Simulation summary

Crystal  Space group  System  Method  Result  expt.
Cu1 Mg2 Ru1  P4/mmm  (110)-plane biaxial strain: +1%  r2SCAN  lattice constant a 4.168 Å; lattice constant c 3.457 Å; density 5.898 g/cm³; mean distance to the nearest neighbour 2.707 Å; shortest distance from Ru to its first shell of neighbours 2.707 Å; longest distance from Ru to its first shell of neighbours 2.974 Å  -
Ag1 Ca2 Cl6 Li1  R3  (0001)-plane biaxial strain: +2%  HSE06  lattice constant a 6.959 Å; lattice constant c 18.26 Å; density 2.652 g/cm³; mean distance to the nearest neighbour 2.623 Å; shortest distance from Cl to its first shell of neighbours 2.537 Å; longest distance from Cl to its first shell of neighbours 3.104 Å  -
chalcopyrite cadmium tin diphosphide  -  (001)-plane biaxial strain: +3%  HSE06  lattice constant a 6.110 Å; lattice constant c 11.18 Å; density 4.663 g/cm³; mean distance to the nearest neighbour 2.552 Å; shortest distance from Cd to its first shell of neighbours 2.617 Å; longest distance from Cd to its first shell of neighbours 2.617 Å  unstrained CdSnP2 (I-42d): a = 5.9, c = 11.513 Å (X-ray diffraction); unstrained CdSnP2 (chalcopyrite, I-42d): density = 4.853 g/cm³ (X-ray)
ordered AlP$_{0.4}$As$_{0.6}$  I-4m2  -  HSE06  lattice constant a 3.956 Å; lattice constant c 27.94 Å; density 3.202 g/cm³; mean distance to the nearest neighbour 2.416 Å; shortest distance from Al to its first shell of neighbours 2.388 Å; longest distance from Al to its first shell of neighbours 2.445 Å  -